compound; space group; case; functional; result; expt.
hexagonal Ni₅Al; P-62m; Hg substitutional on Al, 1-in-6 replacement; r2SCAN; "a-axis lattice constant 4.339 Å; c-axis lattice parameter 4.070 Å; average bond length at the dopant site (12 nearest neighbors) 2.582 Å; volume change per atom 1.985 %"; -
trigonal SrRuTeO₆; P312; -; HSE06; "a-axis lattice constant 5.219 Å; c-axis lattice parameter 5.381 Å"; -
orthorhombic Sr₂Bi₂O₅; Pnma; -; r2SCAN; "a-axis lattice constant 14.39 Å; b 6.185 Å; c-axis lattice parameter 7.670 Å"; a = 14.293, b = 6.172, c = 7.651 Å (XRD, on the paper's own axes)
monoclinic In₅Al₂NP₆; Cm; Cd substitutional on In (site 1 of 5), 6.67% Cd doping; r2SCAN; "a-axis lattice constant 17.36 Å; b 3.984 Å; c-axis lattice parameter 9.821 Å; average bond length at the dopant site (4 nearest neighbors) 2.490 Å; volume change per atom 0.058 %"; -
trigonal YScAu₂Ge₂; P3m1; -; r2SCAN; "a-axis lattice constant 4.374 Å; c-axis lattice parameter 7.157 Å; density 9.425 g/cm^3; average nearest-neighbor distance ⟨dNN⟩ 2.704 Å; shortest interatomic distance d_min 2.587 Å"; -
CaPb₂Br₆; -; Se substitutional on Br (next to 3 Pb) in a sheet, 1-in-18 replacement; HSE06; "a-axis lattice constant 4.402 Å; b 22.83 Å; separation of the outermost nuclei along the surface normal 3.432 Å; average bond length at the dopant site (3 nearest neighbors) 2.932 Å; relative variation of the area per atom -0.956 %"; -
Sc5ZrIn4; P4/mmm; -; r2SCAN; "a-axis lattice constant 3.347 Å; c-axis lattice parameter 20.21 Å"; -
chalcopyrite CdSiAs2; I-42d; Sb substituting for Cd, 1 in 8; r2SCAN; "a-axis lattice constant 6.025 Å; c-axis lattice parameter 10.74 Å; average bond length at the dopant site (4 nearest neighbors) 2.778 Å; volume change per atom 1.655 %"; -
rhombohedral MgSc₄PtCu₂; R-3m; -; r2SCAN; "a-axis lattice constant 4.695 Å; c-axis lattice parameter 23.29 Å; density 5.897 g/cm^3; average nearest-neighbor distance ⟨dNN⟩ 2.785 Å; shortest interatomic distance d_min 2.715 Å"; -
trigonal In₂AlN₃; P3m1; C substitutional on N (site 2 of 6), 1-in-18 replacement; r2SCAN; "a-axis lattice constant 3.387 Å; c-axis lattice parameter 16.78 Å; average bond length at the dopant site (4 nearest neighbors) 2.141 Å; volume change per atom 0.326 %"; -
RhAs3; Im-3; Ru substituting for Rh, 1 in 8; r2SCAN; "a-axis lattice constant 8.498 Å; average bond length at the dopant site (6 nearest neighbors) 2.435 Å; volume change per atom -0.069 %"; -
T-YNbO₄; -; -; r2SCAN; "a-axis lattice constant 5.198 Å; c-axis lattice parameter 10.98 Å; density 5.502 g/cm^3; average nearest-neighbor distance ⟨dNN⟩ 1.951 Å; shortest interatomic distance d_min 1.873 Å"; a = 5.16, c = 10.91 Å (scheelite), density 5.7 g/cm³ (fergusonite, tetragonal, natural mineral)